First-principles data

## In2TeSSe in Cc
PBEsol+D3(BJ) results
remark: doubtful: it relaxed to a cell whose proportions differ from the given one's by over 8%
cell volume per atom: 31 Å3/atom

## Ta4NiAl in I422
GGA-PBEsol results
remark: doubtful
electron-phonon resistivity at 300 K: 100 μΩ cm

## hexagonal NbB4 in P6_3/mmc, #194
GGA-PBEsol results
remark: without LO-TO splitting
highest optical phonon frequency at Γ: 922 cm-1

## triclinic CuAgSe4O10 in P-1, #2
r2SCAN+D3(BJ) results
theoretical bandgap: 0.5 eV

## tetragonal InGa2Al2P5 in I-4m2, #119
GGA-PBEsol results
remark: doubtful
static k value: 12

## NbRuNiAl in I-4m2, at 6 GPa
HSE03+SOC results
theoretical bandgap: 0.0 eV

## KCaBiI6 in P312, +1.6% biaxial strain in the (0001) plane, other dimensions held
GGA-PBEsol results
E(ε) − E(0): 2.178 meV atom⁻¹
mean in-plane stress σ_∥ (positive = tensile): 0.466 GPa

## tetragonal Rb2AsF5 in I4mm, #107
DFT-LDA results
E_f: -2.7 eV per atom

## CsIF6 in R-3m
DFT-LDA results
E_f: -2.2 eV per atom

## monoclinic BiBr3 in C2/m, #12
vdW-DF2 results
cell volume per atom: 39 Å3/atom
expt.: volume = 36.37 Å³/atom (diffraction)

## tetragonal AuCu3Zn4 in P4/mmm, #123
r2SCAN meta-GGA results
lowest q = 0 optical phonon frequency ν_opt (minus sign if imaginary): 78.23 cm-1

## orthorhombic CaPdO3 in Cmcm, #63
DFT-LDA results
hole eff. mass (directional harmonic avg.): 2.033 mₑ

## hexagonal CaO in P6_3/mmc, #194
r2SCAN meta-GGA results
cell volume per atom: 17 Å3/atom
expt.: CaO (Fm-3m): volume = 13.91 Å³/atom (diffraction)

## trigonal Li3LaBi2 in P-3m1, #164
HSE06 hybrid DFT results
cell volume per atom: 24 Å3/atom
expt.: volume = 24.06 Å³/atom (200 K, diffraction)

## monoclinic MgCdH2O2F2 in Pm, #6
GGA-PBEsol results
cell volume per atom: 10 Å3/atom

## rock-salt InN in Fm-3m, +4.5% shear strain between [110] and [001]
MACE-MPA-0 (machine-learned potential) results
lowest q = 0 optical phonon frequency ν_opt (minus sign if imaginary): 210.5 cm-1